[MEAM (force field)] intermetallic Ca4Mg in #114 (remark: without LO-TO splitting): highest Γ-point phonon frequency = 221 cm⁻¹
[PBEsol] intermetallic TaW5Mo in #42 (remark: without LO-TO splitting): highest Γ-point phonon frequency = 243 cm⁻¹
[PBEsol] In3Al2P3Sb2 in #8 (remark: without LO-TO splitting): highest Γ-point phonon frequency = 414 cm⁻¹
[EAM (force field)] intermetallic Ta6Ni7 in #166 (remark: without LO-TO splitting): highest Γ-point phonon frequency = 360 cm⁻¹
[PET-MAD-S 1.6 (machine-learned potential)] intermetallic Pd4Cu5 in #71 (remark: without LO-TO splitting): highest Γ-point phonon frequency = 236 cm⁻¹
[PBEsol] intermetallic Ba5Ga2Bi5 in #12 (remark: without LO-TO splitting): highest Γ-point phonon frequency = 169 cm⁻¹
[MEAM (force field)] Co2Pt3 in I4/mmm (remark: without LO-TO splitting): highest Γ-point phonon frequency = 214 cm⁻¹
[SevenNet-l3i5 (machine-learned potential)] FeCoPt in P-6m2 (remark: without LO-TO splitting): highest Γ-point phonon frequency = 223 cm⁻¹
[PBEsol] La5SiTe4 in #87 (remark: without LO-TO splitting): highest Γ-point phonon frequency = 249 cm⁻¹
[SevenNet-l3i5 (machine-learned potential)] ScCoFeGe2 (scandium cobalt iron germanide) in #119 (remark: without LO-TO splitting): highest Γ-point phonon frequency = 295 cm⁻¹
[PBEsol] CsPtF6 (cesium platinum fluoride) in #166 (remark: without LO-TO splitting): highest Γ-point phonon frequency = 617 cm⁻¹ [experiment: CsPtF6 (R-3): highest zone-centre phonon 636 cm⁻¹ (Raman)]
[SevenNet-l3i5 (machine-learned potential)] PdNi2Si4 in R-3m (remark: without LO-TO splitting): highest Γ-point phonon frequency = 357 cm⁻¹
[PBEsol] MnFe4Al3 in P4/mmm (remark: without LO-TO splitting): highest Γ-point phonon frequency = 369 cm⁻¹
[MEAM (force field)] Pd3Ni in I4/mmm (remark: without LO-TO splitting): highest Γ-point phonon frequency = 220 cm⁻¹
[PET-OMat-S (machine-learned potential)] intermetallic PdNi2Sn4 in #12 (remark: without LO-TO splitting): highest Γ-point phonon frequency = 209 cm⁻¹
[PBEsol] NiPS in Pca21 (remark: without LO-TO splitting): highest Γ-point phonon frequency = 410 cm⁻¹
[PBEsol] Al2CO (aluminum monoxycarbide) in #122 (remark: without LO-TO splitting): highest Γ-point phonon frequency = 805 cm⁻¹
[PBEsol] Hg2SiS4 in #121 (remark: without LO-TO splitting): highest Γ-point phonon frequency = 514 cm⁻¹
[PBEsol] VPtB (vanadium platinum boride) in #63 (remark: without LO-TO splitting): highest Γ-point phonon frequency = 910 cm⁻¹
[PBEsol] Sn6AsTe3S2 in #12 (remark: without LO-TO splitting): highest Γ-point phonon frequency = 153 cm⁻¹
[PBEsol] Sc6AgTe2 (scandium silver telluride) in #189 (remark: without LO-TO splitting): highest Γ-point phonon frequency = 232 cm⁻¹
[MACE-MPA-0 (machine-learned potential)] intermetallic CuPd6AuSn4 in #164 (remark: without LO-TO splitting): highest Γ-point phonon frequency = 157 cm⁻¹
[MACE-MPA-0 (machine-learned potential)] Sc6Ag5Sn in Immm (remark: without LO-TO splitting): highest Γ-point phonon frequency = 190 cm⁻¹
[MACE-MPA-0 (machine-learned potential)] Ni4Al in Imma (remark: without LO-TO splitting): highest Γ-point phonon frequency = 332 cm⁻¹